evGW@r²SCAN run on Al5P2As3 in C2 finished: calculated band gap = 2.40 eV
vdW-DF3-opt1 run on IrCuAl2 in Cmme, No. 67 finished: mean density of states in a window of roughly ±0.4 eV centred on EF = 0.091 states/eV per atom
PET-MAD-S 1.6 (machine-learned potential) run on TiAg in P4/mmm, No. 123 finished: mean atomic volume = 16.9 Å³ per atom; vs measured: volume 17.17 Å³/atom (diffraction)
DSH run on K3NaH2O2Cl2 in Pm finished: calculated band gap = 8.35 eV
r²SCAN+D3(BJ) run on InBiCl6 in P312, No. 149 (remark: without LO-TO splitting) finished: highest Γ-point phonon frequency = 263 cm-1
r²SCAN+D3(BJ) run on CdZnS2 in Pmn2_1, No. 31 (remark: without LO-TO splitting) finished: highest Γ-point phonon frequency = 328 cm-1
r²SCAN+D3(BJ) run on GaS in R-3m, No. 166, -0.5% uniaxial strain along [0001] finished: mean atomic volume = 21.4 Å³ per atom; vs measured: unstrained GaS (P63/mmc): volume 21.57 Å³/atom (diffraction)
DFT (PBEsol) run on V2MnIr2Ru in I4mm finished: mean density of states in a window of roughly ±0.4 eV centred on EF = 1.206 states/eV per atom, spin polarization near EF = -15.59 %, ω_max(Γ) of the simulation cell = 253.6 cm-1, maximum spin magnetic moment on a single atom = 3.474 Bohr magnetons
optPBE-vdW run on Mo3TiV2C6 in P3m1 finished: heat of formation = -0.31 eV per atom
hybrid DFT (HSE06) run on SiC in I2_12_12_1, No. 24 finished: mean atomic volume = 10.8 Å³ per atom; vs measured: SiC (24-layer polytype, R3m): volume 10.37 Å³/atom (diffraction)
HSEsol run on W2IrCo in P4/mmm, No. 123 finished: mean atomic volume = 13.5 Å³ per atom
DFT (PBEsol) run on W2Au3Zn in P4/mmm finished: bulk modulus K = 213 GPa
DFT (LDA) run on Ga4In2PSb5 in P3m1 finished: mean atomic volume = 28.4 Å³ per atom
DFT (r2SCAN) run on orthorhombic YInO3, -1.6% biaxial strain in the (010) plane finished: calculated band gap = 3.49 eV; vs measured: unstrained YInO3 (P63cm): band gap 3.8 eV (powder, diffuse reflectance edge)
PET-OMAD-S (machine-learned potential) run on CuAl2Se4 in P-42m, No. 111 finished: heat of formation = -0.60 eV per atom
DFT (r2SCAN) run on Hf2Ti3VIn2C2 in Fmmm, No. 69 finished: calculated band gap = 0.00 eV
DFT (PBEsol) run on Na2Hf2O5 in C2/m, +0.75% uniaxial strain along [100] (remark: without LO-TO splitting) finished: highest Γ-point phonon frequency = 802 cm-1
hybrid DFT (HSE06) run on NbRh3 in Pm-3m, No. 221, -2% biaxial strain in the (111) plane finished: calculated band gap = 0.00 eV
DFT (r2SCAN) run on CdAs2 in I4_122, No. 98, -2.4% uniaxial strain along [110] finished: E_strained − E_unstrained = 3.430 meV atom⁻¹, σ (uniaxial, tension positive) = -1.666 GPa
hybrid DFT (HSE06) run on full-Heusler LuPd2Sn finished: mean density of states in a window of roughly ±0.2 eV centred on EF = 0.347 states/eV per atom, Fermi velocity averaged over the Fermi surface = 7.349 10⁵ m/s
hybrid DFT (HSE06) run on weberite-type La3TaO7 in Cmcm, No. 63, +1% uniaxial strain along [100], other dimensions held finished: calculated band gap = 5.04 eV; vs measured: unstrained La3TaO7 (orthorhombic weberite, Cmcm): band gap 4.6 eV
PET-OMat-S (machine-learned potential) run on LaMn2SbAs in Cmcm, No. 63 (remark: doubtful: it relaxed to a cell whose proportions differ from the given one's by over 8%) finished: lowest zone-centre optic mode frequency (negative when imaginary) = 74.23 cm-1
vdW-DF3-opt1 run on Ba2ZnSeO6 in Fm-3m, No. 225, +2.4% biaxial strain in the (001) plane, other dimensions held (remark: without LO-TO splitting) finished: highest Γ-point phonon frequency = 558 cm-1
HISS+SOC run on AgGe in Cmcm, No. 63 finished: mean atomic volume = 18.3 Å³ per atom
PET-OMat-S (machine-learned potential) run on LiIn2AsS2 in I-4m2, No. 119 finished: heat of formation = -0.69 eV per atom
hybrid DFT (HSE06) run on TaTiNb4Si4 in P4/m, No. 83, +1% biaxial strain in the (001) plane finished: lowest zone-centre optic mode frequency (negative when imaginary) = 91.82 cm-1
HISS run on W2GaC in R3m (remark: without LO-TO splitting) finished: highest Γ-point phonon frequency = 710 cm-1
hybrid DFT (HSE06) run on YSc2In3Te6 in C2/m, No. 12 (remark: doubtful: the gap is so narrow that the bands may be crossed or inverted) finished: calculated minimum direct band gap = 0.611 eV
DFT (r2SCAN) run on zinc-blende InP in F-43m, +3.6% shear strain between [110] and [001] finished: average distance from each atom to its closest neighbor = 2.543 Å, distance from phosphorus to the closest atom in its first coordination shell = 2.543 Å, first-shell P bond distance (max.) = 2.572 Å
PBEsol+D3(BJ) run on Hg4S2SeTe in Cm finished: heat of formation = -0.20 eV per atom
DFT (PBEsol) run on Ta6CN5 in P-31m, No. 162 finished: mean atomic volume = 10.5 Å³ per atom
hybrid DFT (HSE06) run on wurtzite ZnS in P6_3mc, No. 186, +6.75% shear strain between [1-100] and [0001] (remark: without LO-TO splitting) finished: highest Γ-point phonon frequency = 334 cm-1; vs measured: unstrained ZnS (F-43m): highest zone-centre phonon 276.9 cm⁻¹ (inelastic neutron scattering at room temperature)